At the HSE06+D3 level, 1T-SnSe2 [P-3m1] (remark: without LO-TO splitting) shows an ω_max(Γ) of 259 cm^-1.

According to SevenNet-l3i5+D3(BJ) (machine-learned potential), In4P3As [P3m1] (remark: without LO-TO splitting) has an ω_max(Γ) of 339 cm^-1.

According to MACE-MPA-0 (machine-learned potential), Zr5Te [Cmmm] (at 8 GPa) (remark: without LO-TO splitting) has an ω_max(Γ) of 181 cm^-1.

At the MACE-MPA-0 (machine-learned potential) level, B4PAs2Sb [R3m] (remark: without LO-TO splitting) shows an ω_max(Γ) of 596 cm^-1.

Experiment gives unstrained SnS2 (P-3m1) a highest zone-centre phonon of 339 cm⁻¹ (single crystal, room-temperature far-infrared reflectivity). At the HSE06+D3(BJ) level, SnS2 (stannic sulfide) [R-3m] (+1.5% axial strain in the [1-100] direction) (remark: without LO-TO splitting) shows an ω_max(Γ) of 373 cm^-1.

According to HSE06, NbPd [Pmma] (on the lattice of VPd) (remark: without LO-TO splitting) has an ω_max(Γ) of 315 cm^-1.

According to PET-OMat-S+D3(BJ) (machine-learned potential), RbZnP [P63/mmc] (remark: without LO-TO splitting) has an ω_max(Γ) of 315 cm^-1.

According to PET-MAD-S 1.6 (machine-learned potential), HfTi2Zn [P4/mmm] (remark: without LO-TO splitting) has an ω_max(Γ) of 241 cm^-1.

At the PET-MAD-S 1.6+D3(BJ) (machine-learned potential) level, KGeSb [P3m1] (remark: without LO-TO splitting) shows an ω_max(Γ) of 212 cm^-1.

According to rVV10, InAl3Se4 [P63mc] (at 3 GPa) (remark: without LO-TO splitting) has an ω_max(Γ) of 456 cm^-1.

At the r2SCAN level, hR24-tungsten triboride [R-3m] (remark: without LO-TO splitting) shows an ω_max(Γ) of 976 cm^-1.

At the r2SCAN level, Lu2PdAg [P4/mmm] (uniaxial [110] strain of +1.5%, laterally clamped) (remark: without LO-TO splitting) shows an ω_max(Γ) of 125 cm^-1.

According to GFN1-xTB (tight binding), In2PAs [R3m] (remark: without LO-TO splitting) has an ω_max(Γ) of 340 cm^-1.

At the HSE06 level, InAl3SbAs3 [Pm] (remark: without LO-TO splitting) shows an ω_max(Γ) of 357 cm^-1.

According to PBEsol, Ge4AsP3 [I4mm] (at 3 GPa) (remark: without LO-TO splitting) has an ω_max(Γ) of 331 cm^-1.

At the HSE06 level, BeHg3S4 [I-42m] (under biaxial strain of -0.5% in the (001) plane) (remark: without LO-TO splitting) shows an ω_max(Γ) of 498 cm^-1.

At the r2SCAN level, AgInSO5 [C2/c] (remark: without LO-TO splitting) shows an ω_max(Γ) of 1093 cm^-1.

According to PBEsol, MgCdZn2S4 [R3m] (-2.4% uniaxial strain along [11-20]) (remark: without LO-TO splitting) has an ω_max(Γ) of 382 cm^-1.

In experiments on unstrained MgV2O6 (monoclinic brannerite-type, C2/m), the highest zone-centre phonon is 922 cm⁻¹ (powder, 300 K, Raman). According to PBEsol, MgV2O6 [C2/m] (-0.8% biaxial strain in the (001) plane) (remark: doubtful: this method may have relaxed the cell to another structure than the given one; without LO-TO splitting) has an ω_max(Γ) of 1003 cm^-1.

At the r2SCAN level, MgHg2ZnSe4 [R3m] (remark: without LO-TO splitting) shows an ω_max(Γ) of 298 cm^-1.

At the PET-MAD-S 1.6+D3(BJ) (machine-learned potential) level, Rh3P3I5Cl [P31m] (remark: without LO-TO splitting) shows an ω_max(Γ) of 434 cm^-1.

Experimentally, unstrained AlSb (F-43m) has a highest zone-centre phonon of 319 cm⁻¹ (infrared reststrahlen reflectivity). According to r2SCAN, zinc-blende aluminium antimonide (+2.25% shear deformation between [110] and [001]) (remark: without LO-TO splitting) has an ω_max(Γ) of 317 cm^-1.

At the r2SCAN level, Mg2CdHg2Te5 [R3m] (remark: without LO-TO splitting) shows an ω_max(Γ) of 268 cm^-1.

At the PET-OMAD-S (machine-learned potential) level, Cu2CdSnSe2Te2 [Fmm2] (remark: without LO-TO splitting) shows an ω_max(Γ) of 203 cm^-1.

At the r2SCAN level, BeSiP2 [Pna21] (remark: without LO-TO splitting) shows an ω_max(Γ) of 589 cm^-1.

According to PBEsol, SrBiBO4 [C2/m] (remark: without LO-TO splitting) has an ω_max(Γ) of 1295 cm^-1.

According to BEEF-vdW, Ca4SnAs [P4/mmm] (remark: without LO-TO splitting) has an ω_max(Γ) of 191 cm^-1.

At the rVV10 level, HfPt2Se5Te [Cm] (remark: without LO-TO splitting) shows an ω_max(Γ) of 224 cm^-1.

According to PBEsol, CuGe2As3 [Cc] (remark: without LO-TO splitting) has an ω_max(Γ) of 270 cm^-1.

At the PET-OMAD-S+D3(BJ) (machine-learned potential) level, CaZn2PCl3 [Pm] (remark: without LO-TO splitting) shows an ω_max(Γ) of 382 cm^-1.

According to r2SCAN, In2Al2P3As [Pmm2] (remark: without LO-TO splitting) has an ω_max(Γ) of 422 cm^-1.

According to HSE06, MgO2 (magnesium dioxide) [Pa-3] (-1.5% axial strain in the [001] direction) (remark: without LO-TO splitting) has an ω_max(Γ) of 986 cm^-1.